DFT results

Sn₂CdMgSb₄ (I4̄) by HISS => volume 34.2 Å³/atom
Ni₁₆RuCo (C2/m) by PBEsol => volume 10.6 Å³/atom
AuFeSb₄ (P2/m), +1.5% biaxial strain parallel to (001) by PET-OMat-S (machine-learned potential) => volume 24.2 Å³/atom
PbHgSe2 (P4/mmm) by PBEsol => volume 25.2 Å³/atom
Hg₅Se₄Te (R3m) by SOGGA11 => volume 33.8 Å³/atom
V3Au (Pm-3m) by PET-OMAD-S (machine-learned potential) => volume 13.9 Å³/atom; vs measured: volume 15.57 Å³/atom (diffraction)
RuCuSi₂ (P4/mmm) by PBEsol => volume 12.6 Å³/atom
NbTaSr₂N₂O₄ (P4bm) by MACE-MPA-0 (machine-learned potential) => volume 13.6 Å³/atom
hexagonal Gd₂O₂S (P3̄m1) by PBEsol => volume 16.7 Å³/atom; vs measured: volume 17.15 Å³/atom (293 K, diffraction)
wurtz-stannite Cu₂MgSiS₄, +0.5% biaxial strain parallel to (001) by r²SCAN => volume 18.7 Å³/atom; vs measured: unstrained Cu2MgSiS4 (Pmn21): volume 18.83 Å³/atom (293 K, diffraction)
AlNiCo₂ (Fm3̄m), uniaxially strained by +0.8% along [111] by BEEF-vdW => volume 11.5 Å³/atom
SbOBr (P4/nmm) by HSE06+D3 => volume 20.2 Å³/atom
CuPtZr₄ (I422), +2% biaxial strain parallel to (100) by BEEF-vdW => volume 20.3 Å³/atom
PtSnHfTe₆ (P3m1) by rev-vdW-DF2 => volume 29.2 Å³/atom
Hg₂Zn₃S₄Se (I4̄m2) by PBEsol => volume 22.2 Å³/atom
Al₃PtTi₂ (Cmmm) by r²SCAN => volume 15.3 Å³/atom
In₂Lu₆O (Fm3̄m), -1% biaxial strain parallel to (001) by PBEsol => volume 22.1 Å³/atom
GeAsSe (Pnna) by r²SCAN+rVV10 => volume 25.7 Å³/atom; vs measured: volume 24.94 Å³/atom (diffraction)
SnInMgP (P4mm) by SevenNet-l3i5 (machine-learned potential) => volume 24.9 Å³/atom
GaMgF₅ (C2/c), -1.2% biaxial strain parallel to (100) by PBEsol => volume 11.7 Å³/atom
SrAl6Zn4 (P-6m2) by HSE06 => volume 18.4 Å³/atom
GaTa₂C (R3̄m) by r²SCAN => volume 14.4 Å³/atom
CaMgAg4Si2S8 (Amm2) by PBEsol => volume 21.8 Å³/atom
SnPdMgLi (P4/nmm) by r²SCAN => volume 17.2 Å³/atom; vs measured: SnPdMgLi (F-43m): volume 16.54 Å³/atom (diffraction)